Computed values

* NbMo3Se7Te (P3m1): DFT (LDA) electronic DOS in a window of about ±0.4 eV centered on the Fermi energy 0.263 states/eV per atom
* RuCo$_{8}$ (I4/mmm): HSE12s (remark: doubtful: the cell isn't fully relaxed) electronic DOS in a window of about ±0.2 eV centered on the Fermi energy 0.322 states/eV per atom, spin polarization around the Fermi energy -36.67 %, largest local spin magnetic moment μ$_{spin}$ 2.411 μB
* Ca2AuO2I (R-3m): HSE06+BSE lowest direct exciton binding energy 0.747 eV, reflectance at 589 nm 16.91 %, real part of the complex refractive index at 589 nm 2.397
* Cr$_{2}$ScGe$_{2}$ (I4/mmm), ε$_{biax}$ = -1.5% in the (001) plane, all other strains zero: SOGGA theoretical band gap 0.00 eV
* stannite Cu2MnSnS4 (I-42m), -0.5% uniaxial strain along [001]: MACE-MPA-0 (machine-learned potential) energy difference ΔE with respect to the unstrained lattice 0.054 meV atom⁻¹, σ (uniaxial, tension positive) -0.174 GPa
* MgAu2Ga (Fm-3m): TM formation enthalpy -0.34 eV atom⁻¹
* ZrTi4Ir (C2/m), +0.75% biaxial strain in the (001) plane: DFT-PBEsol theoretical band gap 0.00 eV
* Ga$_{2}$Al$_{2}$N$_{3}$As (P3m1): DFT-HSE06 electronic DOS in a window of about ±0.2 eV centered on the Fermi energy 0.046 states/eV per atom
* parkerite-type Bi$_{2}$Pd$_{3}$Se$_{2}$: DFT-r2SCAN electronic DOS in a window of about ±0.4 eV centered on the Fermi energy 0.306 states/eV per atom
* Al$_{4}$Ga$_{2}$P$_{3}$Sb$_{3}$ (P$\bar{4}$m2): DFT-r2SCAN formation enthalpy -0.38 eV atom⁻¹
* PdCo$_{3}$ (P$\bar{6}$m2), ferromagnetic: MS0 atomic volume 12.1 Å^3/atom
* O1-nickel dioxide: HSE06+D3 length of lattice vector a 2.761 Å, density ρ 4.978 g/cm³, nearest-neighbor distance averaged over all atoms 1.846 Å, minimum distance from O to its nearest neighbors 1.846 Å, longest center-to-vertex distance in the O coordination polyhedron 1.846 Å
* nitinol (R$\bar{3}$m): MS0 atomic volume 13.8 Å^3/atom [experiment: TiNi (P21/m): volume = 13.68 Å³/atom (diffraction)]
* SnH2F2 (C2/c), at 1 GPa: r2SCAN+D3(BJ) (remark: doubtful) average electron effective mass 0.82 m_0
* CoFeTi$_{2}$ (P4/mmm): DFT-PBEsol atomic volume 12.5 Å^3/atom
* lithium chromium oxide (C2/m): DFT-PBEsol density ρ 4.456 g/cm³, nearest-neighbor distance averaged over all atoms 2.002 Å, length of lattice vector a 4.854 Å, lattice parameter b 2.905 Å, length of lattice vector c 5.076 Å, conventional-cell β 108.8 degrees
* LaH3 (P63/mmc): DFT-HSE06 atomic volume 12.2 Å^3/atom
* CrCuTe$_{2}$ (Cm): DFT (LDA) (remark: not the ground state) electronic DOS in a window of about ±0.4 eV centered on the Fermi energy 0.410 states/eV per atom, largest local spin magnetic moment μ$_{spin}$ 2.991 μB
* Ti3IrCo2 (P-3m1), +1% uniaxial strain along [1-100]: DFT-r2SCAN electronic DOS in a window of about ±0.4 eV centered on the Fermi energy 0.573 states/eV per atom, spin polarization around the Fermi energy 59.12 %, largest local spin magnetic moment μ$_{spin}$ 1.534 μB
* In$_{3}$Ag$_{4}$ (I4/mmm): DFT-r2SCAN formation enthalpy -0.02 eV atom⁻¹
* Al$_{2}$Pt$_{2}$LaAg (P$\bar{3}$m1): AM05 (remark: doubtful: it includes the strain energy of another functional's geometry) formation enthalpy -0.84 eV atom⁻¹
* Al$_{5}$Mo (R32): DFT-r2SCAN electronic DOS in a window of about ±0.2 eV centered on the Fermi energy 0.257 states/eV per atom
* Li2PbNb2O7 (I4/mmm): SCAN hole effective mass (harmonic mean over directions) 1.144 m_0
* PbInAlF6 (P312): PET-MAD-S 1.6 (machine-learned potential) frequency of the lowest Γ-point optical mode (negative values denote imaginary frequencies) -76.41 cm⁻¹
* PbLa$_{2}$I$_{2}$ (R$\bar{3}$m), under biaxial strain of +1% in the (001) plane: HSE06+D3 theoretical band gap 0.71 eV
* Sn$_{4}$CuPt$_{3}$Ba$_{2}$ (P$\bar{4}$m2): HSEsol+SOC theoretical band gap 0.00 eV
* Pt4Co4Al (I4/mmm): SevenNet-0 (machine-learned potential) (remark: without LO-TO splitting) highest phonon wavenumber at q = 0 (without LO–TO splitting) 308 cm⁻¹
* Pt$_{3}$Ti (Pmmn): DFT-r2SCAN electronic DOS in a window of about ±0.2 eV centered on the Fermi energy 0.413 states/eV per atom
* PtBa$_{4}$ (Pm$\bar{3}$m): DFT-r2SCAN Poisson's ratio ν$_{H}$ in the Hill approximation 0.259, longitudinal wave speed c$_{L}$ in a polycrystal 2.554 km s⁻¹, polycrystalline shear wave velocity 1.457 km s⁻¹, Θ$_{D}$ (elastic) 129.3 K
* MoLa$_{2}$MgO$_{6}$ (R$\bar{3}$): mBEEF electronic DOS in a window of about ±0.2 eV centered on the Fermi energy 0.463 states/eV per atom, spin polarization around the Fermi energy 100 %, largest local spin magnetic moment μ$_{spin}$ 1.641 μB
* Hf6CoTe2 (P-62m), on the lattice of Hf6CoSe2: PBEsol+DMFT max. long-lived d moment (PM state) 0.064 μB, largest instantaneous d-shell magnetic moment 1.430 μB, quasiparticle mass enhancement 1/Z 1.035
* SnZrHf$_{4}$N$_{8}$ (Amm2), +2.4% axial strain along [010] at fixed cross-section: DFT-r2SCAN σ (uniaxial, tension positive) 12.95 GPa